{"compound": "InGaP2", "space_group": "P3m1", "system": "-1% uniaxial strain along [1-100]", "method": "PET-MAD-S 1.6 (machine-learned potential)", "energy relative to the unstrained cell [meV/atom]": 0.735, "uniaxial stress, positive in tension [GPa]": -1.025}
{"compound": "wurtzite aluminium arsenide", "space_group": "P63mc, no. 186", "system": "using the GaAs cell parameters", "method": "GFN1-xTB (tight binding)", "remark": "without LO-TO splitting", "highest zone-center phonon [cm-1]": 293, "experimental value": "unstrained AlAs (zinc blende, F-43m): highest zone-centre phonon = 363 cm⁻¹ (Raman)"}
{"compound": "TaNb2TiCo8", "space_group": "P3m1", "system": "+1.5% uniaxial strain along [0001]", "method": "PET-OMat-S (machine-learned potential)", "energy relative to the unstrained cell [meV/atom]": 2.404, "uniaxial stress, positive in tension [GPa]": 3.979}
{"compound": "Ge2SiC", "space_group": "P-4m2, no. 115", "system": "(001)-plane biaxial strain: -1%", "method": "DFT-PBE", "calculated band gap [eV]": 0.00}
{"compound": "GaB5N6", "space_group": "P-62m, no. 189", "system": "(11-20)-plane biaxial strain: -1.6%", "method": "r2SCAN+D3(BJ)", "lattice constant a [Å]": 4.484, "lattice constant c [Å]": 6.348, "density [g/cm³]": 3.090, "mean distance to the nearest neighbour [Å]": 1.474, "shortest distance from Ga to its first shell of neighbours [Å]": 1.747, "longest distance from Ga to its first shell of neighbours [Å]": 1.749}
{"compound": "Si2CO6", "space_group": "C2", "system": "+2.4% uniaxial strain along [010]", "method": "HSE06@PBE", "calculated smallest direct gap [eV]": 8.501}
{"compound": "MoReTe4", "space_group": "P-6m2, no. 187", "system": "external pressure of 1.5 GPa", "method": "DFT-PBEsol", "density of states within about 0.2 eV of the Fermi level [states/eV per atom]": 0.609, "largest spin moment on one atom [μB]": 0.003}
{"compound": "Ba2H6CoO6", "space_group": "P21/c", "system": "+2.4% biaxial strain in the (010) plane", "method": "DFT (r2SCAN)", "largest spin moment on one atom [μB]": 2.539}
{"compound": "corundum-type gallia", "method": "HSE06@PBE", "calculated smallest direct gap [eV]": 4.139, "experimental value": "smallest direct gap = 5.3 eV (α (corundum))"}
{"compound": "Ba2YTaO6", "space_group": "Fm-3m", "system": "+2% uniaxial strain along [110], other dimensions held", "method": "HSE06@PBE", "calculated band gap [eV]": 5.05, "experimental value": "unstrained Ba2YTaO6 (Fm-3m): band gap = 4.6 eV (powder, diffuse reflectance)"}
{"compound": "AlMoCo4", "space_group": "F-43m", "method": "DFT-PBEsol", "density [g/cm³]": 8.606, "mean distance to the nearest neighbour [Å]": 2.428, "lattice constant a [Å]": 6.517, "mean distance from the Al site to its 16 nearest neighbours [Å]": 2.731}
{"compound": "monoclinic nickel diphosphide", "space_group": "C2/c, no. 15", "method": "DFT (LDA)", "volume [Å³/atom]": 13.8, "experimental value": "volume = 14.50 Å³/atom (diffraction)"}
{"compound": "TiRuO3", "space_group": "R3c, no. 161", "system": "external pressure of 7.5 GPa", "method": "DFT (r2SCAN)", "hole mass (harmonic mean over directions) [m_e]": 0.917}
{"compound": "CdSnO2", "space_group": "P4mm, no. 99", "system": "external pressure of 1 GPa", "method": "HSE06@PBE", "calculated smallest direct gap [eV]": 1.530}
{"compound": "ScYTa2O8", "space_group": "C2, no. 5", "method": "DFT-PBE", "volume [Å³/atom]": 11.9}
{"compound": "TiCoNi2Al2", "space_group": "Amm2", "method": "DFT (r2SCAN)", "longest distance from Ti to its first shell of neighbours [Å]": 3.115}
{"compound": "SnHfN2", "space_group": "Ima2, no. 46", "method": "PET-OMAD-S (machine-learned potential)", "bulk modulus [GPa]": 84}
{"compound": "Na2MnP2O8", "space_group": "P4bm, no. 100", "method": "PBE+U", "magnetic moment [μB/atom]": 0.23}
{"compound": "BaPbZrSnO6", "space_group": "P4mm", "system": "at 5 GPa", "method": "DFT (r2SCAN)", "volume [Å³/atom]": 13.9}
{"compound": "Mg3HfSn2O9", "space_group": "P4/mmm", "method": "mBJ", "hole mass (harmonic mean over directions) [m_e]": 1.808}
{"compound": "boron nitride", "space_group": "F-43m, no. 216", "method": "DFT (LDA)", "electron effective mass [m_e]": 0.38}
{"compound": "ScAg3C", "space_group": "Pm-3m", "method": "MACE-MPA-0 (machine-learned potential)", "lowest optical phonon at the zone centre (negative if imaginary) [cm⁻¹]": -86.29}
{"compound": "Mg4Zn3O7", "space_group": "Imm2, no. 44", "method": "rigid-ion Morse (force field)", "lowest optical phonon at the zone centre (negative if imaginary) [cm⁻¹]": 114.6}
{"compound": "Sc2Se2Te", "system": "2D sheet, +1.2% in-plane biaxial strain", "method": "DFT-PBEsol", "electron effective mass [m_e]": 0.71}
{"compound": "FeNi2O3", "space_group": "P-3m1, no. 164", "system": "(10-10)-plane biaxial strain: +0.8%", "method": "r2SCAN+rVV10", "remark": "not the ground state", "calculated band gap [eV]": 0.00}
{"compound": "GaAlO3", "space_group": "R32", "method": "HSE06@PBE", "calculated smallest direct gap [eV]": 5.890, "experimental value": "GaAlO3 (alloy, R-3c): band gap = 6.45 eV (film, XPS energy-loss onset)"}
{"compound": "ordered W0.5Mo0.5Se3", "space_group": "Cmmm, no. 65", "method": "AM05", "remark": "doubtful: it includes the strain energy of another functional's geometry", "formation energy [eV/atom]": 0.17}
{"compound": "ZrVSe2Te2", "system": "2D sheet, +2.4% in-plane biaxial strain", "method": "hybrid DFT (HSE06)", "magnetic moment [μB/atom]": 0.28}
{"compound": "RhCo3Ni4Al8", "space_group": "P4/mmm, no. 123", "method": "PET-OMat-S (machine-learned potential)", "remark": "without LO-TO splitting", "highest zone-center phonon [cm-1]": 373}
{"compound": "ordered Si0.5Ge0.5", "space_group": "P3m1, no. 156", "method": "GFN1-xTB (tight binding)", "volume [Å³/atom]": 23.2}
{"compound": "Y5AlN6", "space_group": "P-6m2", "method": "HSE06@PBE", "calculated band gap [eV]": 2.06}
{"compound": "HfZrO4", "space_group": "Cm", "system": "on the lattice of HfTiO4", "method": "mBJ", "calculated smallest direct gap [eV]": 5.763}